DFT results

Formula, Symmetry, System, Theory, Result, experiment
KBS2O8, "P1, #1", compare: structure, BEEF-vdW against the same structure, ΔE(BEEF-vdW) vs. the trial's reported lower-lying structure 57 meV/atom, -
thallous tungstate, "I4/mmm, #139", -, HSE06, heat of formation -1.48 eV atom⁻¹, Tl2WO4 (phase not stated): formation enthalpy = -1159 kJ/mol (298 K)
CrNb3S6, "P6322, #182", -, r2SCAN+rVV10, crystallographic density Dx 4.98 g cm⁻³; energy above the convex hull of competing phases -40 meV/atom; cohesive energy 5.59 eV atom⁻¹; density of states at the Fermi energy 0.12 per eV per atom, -
potassium monogermanide, "C2/c, #15", -, r2SCAN, net spin moment 0.00 μB/atom, -
LiMnBi, "P4/nmm, #129", -, r2SCAN with spin-orbit coupling in second variation, r2SCAN orbital moment on the atom with the largest magnetic moment 0.081 μ_B, -
C5H3NI2, "Fmm2, #42", -, r2SCAN+D4, net spin moment 0.00 μB/atom, -
rubidium perchlorate, "P4/nbm, #125", -, r2SCAN, atomic volume 17.2 Å³/atom, RbClO4 (Pnma): volume = 16.82 Å³/atom (diffraction)
CsAlTi2O6, "R3m, #160", -, r2SCAN, crystallographic density Dx 4.18 g cm⁻³; energy above the convex hull of competing phases 83 meV/atom; cohesive energy 6.14 eV atom⁻¹, -
Cu5Cd2O8, "Immm, #71", -, r2SCAN, heat of formation -0.77 eV atom⁻¹, -
Pb3SiO5, P-1, -, PBE, crystallographic density Dx 6.97 g cm⁻³; cohesive energy 4.85 eV atom⁻¹, -
Zn(ClO4)2, R-3, -, HSE06, computed electronic band gap 7.10 eV, -
Ba2MgH6, P-3m1, -, r2SCAN, crystallographic density Dx 3.99 g cm⁻³; energy above the convex hull of competing phases -23 meV/atom; cohesive energy 2.77 eV atom⁻¹, -
Sr3Co2O5I2, C2/m, -, r2SCAN, atomic volume 18.8 Å³/atom, -
Li2LuYO4, P-1, -, HSE06, net spin moment 0.00 μB/atom, -
zinc telluride, "Pa-3, #205", -, PBE, crystallographic density Dx 5.89 g cm⁻³; energy above the convex hull of competing phases 115 meV/atom; cohesive energy 2.12 eV atom⁻¹, "ZnTe (F-43m): density = 5.7 g/cm³ (300 K), cohesive energy = 2.28 eV per atom (printed per chemical bond, four bonds per atom pair)"
MoF3, Pnma, -, HSE06, net spin moment 0.00 μB/atom, -